Simulation summary

According to r2SCAN, FeNi5P (space group P4/mmm) has a computed band gap of 0.00 eV.
At the HSE06 level, BiFSe2Sr (space group P4/nmm) shows a computed band gap of 1.00 eV.
According to r2SCAN, ZnSiN2 (space group I-42d) has a computed band gap of 3.76 eV.
According to G0W0 with spin-orbit coupling, pyrochlore La2Hf2O7 (space group Fd-3m) has a computed band gap of 6.40 eV. When La2Hf2O7 (Fd-3m) is measured, the band gap is 5.6 eV (film, photoconductivity).
According to HSE06, CsSmMnSe3 (space group Cmcm) (remark: 4f levels left out) has a computed band gap of 2.88 eV.
At the HSE06 level, chalcopyrite lithium selenogallate shows a computed band gap of 3.17 eV. Experiment gives it a band gap of 3.4 eV (powder, optical band gap).
According to r2SCANh, silver gallium ditelluride (space group I-42d) has a computed band gap of 1.29 eV. Measurements on AgGaTe2 (I-42d) find a band gap of 1.32 eV (chalcopyrite, direct).
At the HSE06 level, Bi3NSr5 (space group P6_3/mcm) shows a computed band gap of 0.00 eV.